Computed values

| crystal | space group | system | method | remark | result | measured |
|---|---|---|---|---|---|---|
| FeSe | P4/nmm | on the lattice of FeS | rev-vdW-DF2 | - | calculated band gap 0.0 eV | - |
| ThTi2O6 | C2/c | - | r2SCAN | - | orientationally averaged electronic relative permittivity ε_r,∞ 5.240; orientationally averaged refractive index in the long-wavelength limit 2.289 | - |
| HfZr2CN2 | P3m1, trigonal | under uniaxial strain of -2.4% in the [0001] direction | PBEsol | - | mean transverse normal strain 0.618 % | - |
| Ge2C | P3m1, trigonal | - | LDA | - | near-Fermi-level density of states (DOS, window half-width ≈ 0.4 eV) 0.150 states/eV per atom | - |
| Ca2ZrSnO6 | R3m | on the lattice of Pb2ZrSnO6 | PBEsol | - | CBM effective mass 0.41 m_0 | - |
| pyrite-type PdS2 | Pa-3 | - | LDA | - | V/N 16 Å^3/atom | PdS2 (Pbca): volume = 18.99 Å³/atom (diffraction) |
| PtSe2 | - | sheet | PBEsol | - | average nearest-neighbour interatomic distance 2.499 Å; thickness t measured between outermost atomic centres 2.593 Å; unit cell dimension a 3.700 Å; average distance from the Pt site to its 6 nearest neighbors 2.499 Å | - |
| GdPtHgMg | F-43m | at 4.5 GPa | PBEsol | - | calculated band gap 0.0 eV | - |
| CaCd2AsBi | P3m1, trigonal | - | PBEsol | - | near-Fermi-level density of states (DOS, window half-width ≈ 0.2 eV) 0.050 states/eV per atom | - |
| IrCo3 | Pm-3m | - | PBEsol | doubtful | V/N 11 Å^3/atom | - |
| HgZnS2 | P3m1 | - | PBE+D3(BJ) | - | hole conductivity effective mass (directional harmonic mean) 0.200 m_0 | - |
| Ni3Al | P63/mmc | - | PBEsol | - | E_f -0.4 eV per atom | Ni3Al (Pm-3m): formation enthalpy = -0.4198 eV/atom (solution calorimetry) |
| GeS | - | sheet, keeping the SnS lattice | revPBE | - | CBM depth below vacuum 3.5 eV | - |
| CsK3Cl4 | Pm-3m | - | r2SCAN | - | calculated lowest direct bandgap 5.276 eV | - |
| GeWO5 | I4mm | at 8 GPa | PBE | - | calculated lowest direct bandgap 2.453 eV | - |
| BP | P6_3/mmc, hexagonal | - | PBE+D3(BJ) | - | V/N 15 Å^3/atom | BP (F-43m): volume = 11.77 Å³/atom (diffraction) |
| Ag3In4 | I4/mmm, tetragonal | under uniaxial strain of -1.5% in the [001] direction | MACE-MPA-0 (machine-learned potential) | - | V/N 23 Å^3/atom | - |
| CdZn2S2Se | I-4m2, tetragonal | - | PBEsol | - | lowest optical-branch frequency at the BZ center (negative for an imaginary mode) 59.31 1/cm | - |
| Ni7Al2Ga2 | P-6m2 | - | PET-OMat-S (machine-learned potential) | without LO-TO splitting | maximum zone-center phonon frequency (no LO-TO splitting) 377 1/cm | - |
| Ca2FeVO6 | P4/mmm | - | PET-OMat-S (machine-learned potential) | without LO-TO splitting | maximum zone-center phonon frequency (no LO-TO splitting) 649 1/cm | - |
| Te-I | - | biaxial ε_∥ = -1%, (0001) plane | r2SCAN | - | V/N 35 Å^3/atom | unstrained Te (P3121): volume = 34.00 Å³/atom (diffraction) |
| BN | P-6m2, hexagonal | - | AM05 | - | V/N 6 Å^3/atom | BN (F-43m): volume = 5.91 Å³/atom (diffraction) |
| MnAuNiIn | F-43m | +2.25% shear strain between [110] and [001] | MACE-MPA-0 (machine-learned potential) | - | strain-induced change in total energy 1.137 meV atom⁻¹; shear stress 0.997 GPa | - |
| InAlO3 | R32, rhombohedral | - | MACE-MPA-0 (machine-learned potential) | - | bulk modulus B 186 GPa | - |
| zinc blende SnGe | - | - | PBE | doubtful | near-Fermi-level density of states (DOS, window half-width ≈ 0.2 eV) 0.050 states/eV per atom | - |
| Zr3Mn3Bi2 | R32, rhombohedral | NSP calculation | PBE | - | unit cell dimension a 7.566 Å; unit cell dimension c 8.872 Å; density 9.702 g/cm3; average nearest-neighbour interatomic distance 2.710 Å | - |
| HoGdAl6 | P6_3/mmc, hexagonal | - | PBE+U | - | unit cell dimension a 6.132 Å; unit cell dimension c 9.588 Å | - |
| Ga2PAs | Cm, monoclinic | - | GW (G₀W₀@PBEsol) | - | calculated lowest direct bandgap 1.611 eV | GaP0.5As0.5 (alloy, F-43m): smallest direct gap = 2.04 eV (polycrystal, 1e+17 carriers per cm³, 300 K, electroreflectance) |
| HgZnSeTe | R3m | -3% biaxial strain in the (10-10) plane | Stillinger-Weber (force field) | - | V/N 27 Å^3/atom | - |
| Fe3GaB | Pm-3m, cubic | - | PBEsol | doubtful | total magnetic moment per atom 0.8 μB/atom | - |
| ZnTe | R3m, rhombohedral | - | RPBE | - | E_f -0.4 eV per atom | ZnTe (F-43m): formation enthalpy = -28.1 kcal/mol (298 K) |
| MgZn3O4 | Cc | -3% biaxial strain in the (001) plane, other dimensions held | LDA | - | hole conductivity effective mass (directional harmonic mean) 0.766 m_0; strain-induced change in total energy 21.50 meV atom⁻¹; ⟨σ_∥⟩ (tension positive) -10.56 GPa | - |